First-principles data

* C4Hf3Mo [No. 65]: MACE-MPA-0 (machine-learned potential) shear modulus (Hill average) 206.9 GPa, Young's modulus (Hill average) 506.4 GPa, Poisson's ratio (Hill average) 0.224, longitudinal speed of sound in a polycrystal 7.001 km/s, transverse speed of sound in a polycrystal 4.177 km/s, elastic Debye temperature 603.0 K
* AlB2Mn2 MAB phase [No. 65]: BEEF-vdW volume 9.1 Å³/atom; vs measured: volume = 9.35 Å³/atom (diffraction)
* AgBiSr [No. 109], pressure: 2 GPa: PBEsol lowest optical phonon at the zone centre (negative if imaginary) 21.35 cm⁻¹
* AlBiO6Zn2 [No. 146]: r2SCAN static dielectric constant 15.5
* Hf2Zr3In [P4/mmm]: MS-B86bl formation energy -0.12 eV/atom
* CaP2Zn2 [No. 164]: GLLB-SC mean electron effective mass 0.32 m_e
* InMg2 [No. 139]: r2SCAN (remark: doubtful) density of states within about 0.2 eV of the Fermi level 0.351 states/eV per atom
* TlVF6 [R-3m]: LDA (remark: doubtful) mean electron effective mass 1.74 m_e
* TiMoCN [P31m]: r2SCAN+SOC (remark: doubtful: it includes the strain energy of another functional's geometry) formation energy -0.62 eV/atom
* Mo2WSe6 [Cm], at 1 GPa: r2SCAN+D3(BJ) volume 20.0 Å³/atom
* Co2Cr [No. 194]: LDA formation energy 0.01 eV/atom
* Au5Sc [No. 123], same cell size and shape as YAu5: PBEsol phonon-limited resistivity at 300 K 17.8 μΩ cm